O3-NaCrO2: calculated and measured properties

### Lattice constant c
| source | value | notes |
|---|---|---|
| PBE | 15.98 Å | calculated |
| PBEsol | 15.79 Å | calculated |
| lab | 15.968 Å | - |
| lab | 15.9 Å | CsCl2I type |
| lab | 15.94 Å | α-NaFeO2 type |
| lab | 15.965 Å | O3-type layered, 300 K, hexagonal setting, synchrotron powder XRD |